Computed values

## NbZrTi2O8 (P422)
r²SCAN results
volume per atom: 10.4 Å3/atom

## yttrium zinc silicide (Y$_{2}$ZnSi) (P4/mmm, tetragonal)
SevenNet-0 (machine-learned potential) results
volume per atom: 21.9 Å3/atom

## mercury selenide (HgSe) (I$\bar{4}$3m, cubic)
LDA results
volume per atom: 36.0 Å3/atom
experiment: HgSe (F-43m): volume 28.15 Å³/atom (diffraction)

## Pr3Sn (Pm-3m)
HSE06 results
volume per atom: 30.9 Å3/atom

## magnesium vanadium oxide (Mg$_{3}$V$_{2}$O$_{8}$) (R$\bar{3}$m, rhombohedral)
r²SCAN results
volume per atom: 11.2 Å3/atom

## strontium platinum germanide (Sr$_{2}$PtGe) (R3m, rhombohedral)
r²SCAN results
volume per atom: 34.2 Å3/atom

## hafnium tantalum tin telluride (HfTaSnTe$_{6}$) (P3m1, trigonal)
rev-vdW-DF2 results
volume per atom: 29.7 Å3/atom

## O6 Re1 Sr1 Te1 (P312, trigonal)
SevenNet-0 (machine-learned potential) results
volume per atom: 15.7 Å3/atom

## magnesium bromide (MgBr$_{2}$) (Fm$\bar{3}$m, cubic)
GGA-PBEsol results
volume per atom: 25.6 Å3/atom

## Hf4 Mg1 N2 Se1 (P$\bar{6}$m2, hexagonal)
SevenNet-0 (machine-learned potential) results
volume per atom: 16.5 Å3/atom

## P2S2Se (Immm)
LDA results
volume per atom: 18.1 Å3/atom

## hafnium zirconium molybdenum oxide (Hf$_{2}$ZrMoO$_{8}$) (P$\bar{4}$2m, tetragonal)
LAK results
volume per atom: 11.1 Å3/atom

## Ag-Al compound AgAl$_{3}$ (P6$_{3}$/mmc, hexagonal)
r²SCAN results
volume per atom: 17.9 Å3/atom

## Zr-Ga compound Zr$_{3}$Ga$_{5}$ (Pmmm, orthorhombic)
r²SCAN results
volume per atom: 18.0 Å3/atom

## Mg2 N4 Si1 Sn1 (Ama2, orthorhombic)
GGA-PBEsol results
volume per atom: 12.2 Å3/atom

## scandium bismuth telluride (Sc$_{5}$Bi$_{4}$Te) (I4/mmm, tetragonal)
SevenNet-0 (machine-learned potential) results
volume per atom: 27.1 Å3/atom

## SrCu2TiS4 (I222), at 3 GPa
r²SCAN results
volume per atom: 19.9 Å3/atom

## Nb-Pd-Zn compound NbPd$_{3}$Zn$_{2}$ (P4/mmm, tetragonal)
LDA results
volume per atom: 13.9 Å3/atom

## hexagonal ZrO (P$\bar{6}$2m, hexagonal)
r²SCAN results
volume per atom: 12.9 Å3/atom
experiment: ZrO (Fm-3m): volume 12.33 Å³/atom (diffraction)

## anatase TiO2 (I41/amd), -1% uniaxial strain along [100]
GGA-PBEsol results
volume per atom: 11.4 Å3/atom
experiment: unstrained TiO2 (I41/amd): volume 11.37 Å³/atom (298 K, diffraction)

## PtNi7 (Cmmm), +1.6% biaxial strain in the (001) plane
GGA-PBEsol results
volume per atom: 11.2 Å3/atom

## magnesium cadmium platinum silicide (MgCdPt$_{3}$Si) (R3m, rhombohedral)
GGA-PBEsol results
volume per atom: 16.1 Å3/atom

## potassium sodium manganese chloride (KNaMnCl$_{6}$) (P312, trigonal)
r²SCAN results
volume per atom: 28.2 Å3/atom

## Cl1 H1 Mg1 (P6$_{3}$/mmc, hexagonal), +0.75% biaxial strain parallel to (11$\bar{2}$0)
r²SCAN results
volume per atom: 19.7 Å3/atom

## Ba2MnWO6 (I4/mmm)
PET-OMat-S (machine-learned potential) results
remark: not the ground state
volume per atom: 14.5 Å3/atom

## Br1 Lu3 O4 (P4/mmm, tetragonal)
HSE06 results
volume per atom: 16.6 Å3/atom

## magnesium lithium titanium sulfide (MgLi$_{2}$TiS$_{4}$) (I$\bar{4}$2m, tetragonal)
r²SCAN-L results
volume per atom: 20.9 Å3/atom

## InAl3P2Sb2 (Cmm2)
GGA-PBEsol results
volume per atom: 25.7 Å3/atom

## Zr3Mo2C2N3 (R3m), at 5 GPa
r²SCAN+SOC results
volume per atom: 11.5 Å3/atom

## H8 Ni3 O12 P2 (P2$_{1}$/c, monoclinic)
PBEsol+U results
volume per atom: 8.1 Å3/atom

## Co-Au-Sn-In compound CoAu$_{2}$SnIn (P3m1, trigonal), antiferromagnetic order between adjacent (10$\bar{1}$1) planes
GGA-PBEsol results
volume per atom: 18.7 Å3/atom

## B4 In2 P1 Sb5 (P3m1, trigonal), -0.75% biaxial strain parallel to (0001)
r²SCAN+rVV10 results
volume per atom: 21.6 Å3/atom